Computed values

B2 CuZn, +2% (111) biaxial strain by PBE → volume 13.5 Å³ per atom [lab value: unstrained CuZn (Pm-3m): volume = 12.77 Å³/atom (diffraction)]
antifluorite Mg2Pb by PET-OMAD-S (machine-learned potential) → volume 26.5 Å³ per atom [lab value: volume = 26.62 Å³/atom (diffraction)]
AgAl (P63/mmc) by PW91 → volume 17.2 Å³ per atom [lab value: AgAl (R-3m): volume = 17.18 Å³/atom (diffraction)]
TaZrC2 (P4/mmm) by WC → volume 11.8 Å³ per atom
tetragonal CsO2, +3% (110) biaxial strain by CHGNet 0.3.0 (machine-learned potential) → volume 26.7 Å³ per atom [lab value: unstrained CsO2 (I4/mmm): volume = 24.55 Å³/atom (diffraction)]
Ge3Si (P-4m2), -3% (001) biaxial strain by PBEsol → volume 21.2 Å³ per atom
ZnO (F-43m), -3% [111] uniaxial strain by SCAN → volume 11.6 Å³ per atom [lab value: unstrained ZnO (P63mc): volume = 11.80 Å³/atom (diffraction)]
GaN by r2SCAN → volume 11.4 Å³ per atom [lab value: volume = 11.52 Å³/atom (diffraction)]
InGaNSb (R3m) by MACE-MPA-0 (machine-learned potential) → volume 22.2 Å³ per atom
CuRh3 (Pm-3m) by PBEsol → volume 13.1 Å³ per atom
2H-SiGe, +2.4% (0001) biaxial strain by PBE → volume 23.0 Å³ per atom
antifluorite Be2C, -0.8% (001) biaxial strain by PBEsol → volume 6.6 Å³ per atom [lab value: unstrained Be2C (Fm-3m): volume = 6.77 Å³/atom (diffraction)]
AlBNAs (R3m) by PET-OMAD-S (machine-learned potential) → volume 12.4 Å³ per atom
Sn4Sb3As (Pm-3m) by PBE → volume 28.3 Å³ per atom
2H-SnS2 (P-3m1), -0.5% (0001) biaxial strain by PET-OMAD-S+D3(BJ) (machine-learned potential) → volume 20.9 Å³ per atom
MgAl2O4 spinel (Fd-3m), -3% biaxial strain in the (001) plane by rigid-ion Morse (force field) → volume 9.2 Å³ per atom [lab value: unstrained MgAl2O4 (Fd-3m): volume = 9.87 Å³/atom (diffraction)]
hcp Re (P63/mmc) by PET-MAD-S 1.6 (machine-learned potential) → volume 14.7 Å³ per atom [lab value: volume = 14.71 Å³/atom (diffraction)]
Ga3AlN4 (P3m1) by PET-MAD-S 1.6 (machine-learned potential) → volume 11.1 Å³ per atom
TaN (P-62m) by MACE-MPA-0 (machine-learned potential) → volume 11.2 Å³ per atom [lab value: volume = 11.34 Å³/atom (diffraction)]
α-Ti, -2.4% (0001) biaxial strain by SevenNet-l3i5 (machine-learned potential) → volume 17.2 Å³ per atom [lab value: unstrained Ti (P63/mmc): volume = 17.66 Å³/atom (diffraction)]
Ca2AsI (R-3m) by LDA → volume 28.6 Å³ per atom [lab value: volume = 31.10 Å³/atom (diffraction)]
Au2S (Pn-3m), P = 1 GPa by r2SCAN → volume 24.2 Å³ per atom [lab value: Au2S (Pn-3m) at ambient pressure: volume = 21.09 Å³/atom (diffraction)]
TiHfCAs (P4/mmm) by SevenNet-0 (machine-learned potential) → volume 15.5 Å³ per atom
TiWRuAg (P4mm) by r2SCAN → volume 15.9 Å³ per atom
Zr3NbN4 (Pm-3m) by PET-OMat-S (machine-learned potential) → volume 11.8 Å³ per atom
NbSiAs (P4/nmm) by r2SCAN → volume 16.2 Å³ per atom [lab value: volume = 16.04 Å³/atom (diffraction)]
AlP3N4 (P-43m) by PBEsol → volume 11.2 Å³ per atom
tetragonal LiInO2, +1% (001) biaxial strain by PBEsol → volume 11.0 Å³ per atom
CaPd2Si2 (I4/mmm) by AM05 → volume 17.0 Å³ per atom
CuAu-ordered GaAlAs2, +1.6% [001] uniaxial strain by AM05 → volume 23.0 Å³ per atom
Pd, +1.2% [001] uniaxial strain by PET-OMat-S (machine-learned potential) → volume 15.3 Å³ per atom [lab value: unstrained Pd (Fm-3m): volume = 14.71 Å³/atom (diffraction)]
CsCl-type RuAl by PBEsol → volume 13.2 Å³ per atom [lab value: volume = 13.39 Å³/atom (diffraction)]